compound & symmetry & theory & atomic volume [Å3/atom] & lab value \\
\hline
Sn$_3$CdNi$_3$Nb$_2$ & No. 44 & DFT-r2SCAN & 18.2 & - \\
NaCs$_2$SbCl$_6$ double perovskite & No. 225 & HSEsol & 30.9 & - \\
Co$_3$FeNb$_2$ & No. 166 & DFT (LDA) & 12.0 & - \\
Zn3NiS4 & R3m & DFT-r2SCAN & 18.8 & - \\
LiGaSiO4 & C2221 & DFT-r2SCAN & 11.9 & LiGaSiO4 (R3): volume = 11.64 Å³/atom (diffraction) \\
ZrCl$_3$ & No. 12 & r²SCAN+D4 & 26.1 & - \\
RuMn$_2$O$_4$ & No. 76 & DFT-r2SCAN & 11.1 & - \\
Ir$_2$SnS$_3$ & No. 4 & r²SCAN+rVV10 & 16.9 & - \\
Nb$_2$NTe$_2$ & No. 166 & DFT-PBE & 20.6 & - \\
VP$_2$O$_7$ & No. 9 & r²SCAN+U & 11.9 & VP2O7 (P21): volume = 12.38 Å³/atom (diffraction) \\
cubic Cr$_2$CuO$_4$ & - & DFT-PBE & 10.4 & Cr2CuO4 (I41/amd): volume = 10.13 Å³/atom (295 K, diffraction) \\
Ba2IrH5 & I4mm & DFT-PBE & 16.5 & - \\
LiAlO2 & P2/m & DFT-r2SCAN & 7.8 & LiAlO2 (P41212): volume = 10.43 Å³/atom (345 K, diffraction) \\
Nb$_3$SrO$_6$ & No. 189 & DFT-r2SCAN & 14.1 & - \\
Fe$_4$MnSiB$_2$ & No. 140 & DFT-r2SCAN & 9.9 & - \\
SnKI$_3$ & No. 62 & DFT-r2SCAN & 41.7 & - \\